{"formula": "SrCaS2O8", "sg": "R-3", "case": "-1.6% uniaxial strain along [0001]", "xc": "HSE06", "lattice constant a [Å]": 4.997, "lattice constant c [Å]": 21.65, "density [g/cm³]": 3.403, "mean distance to the nearest neighbour [Å]": 1.653, "shortest distance from O to its first shell of neighbours [Å]": 1.464, "longest distance from O to its first shell of neighbours [Å]": 1.468}
{"formula": "NiCO3", "sg": "R-3c", "case": "+1% uniaxial strain along [1-100]", "observed": "unstrained NiCO3 (calcite structure, R-3c): a = 4.602, c = 14.729 Å (powder, 300 K, energy-dispersive XRD); unstrained NiCO3 (rhombohedral, R-3c): density = 4.389 g/cm³", "xc": "r²SCAN", "remark": "not the ground state", "lattice constant a [Å]": 4.630, "lattice constant c [Å]": 14.55, "density [g/cm³]": 4.405, "mean distance to the nearest neighbour [Å]": 1.444, "shortest distance from Ni to its first shell of neighbours [Å]": 2.061, "longest distance from Ni to its first shell of neighbours [Å]": 2.076}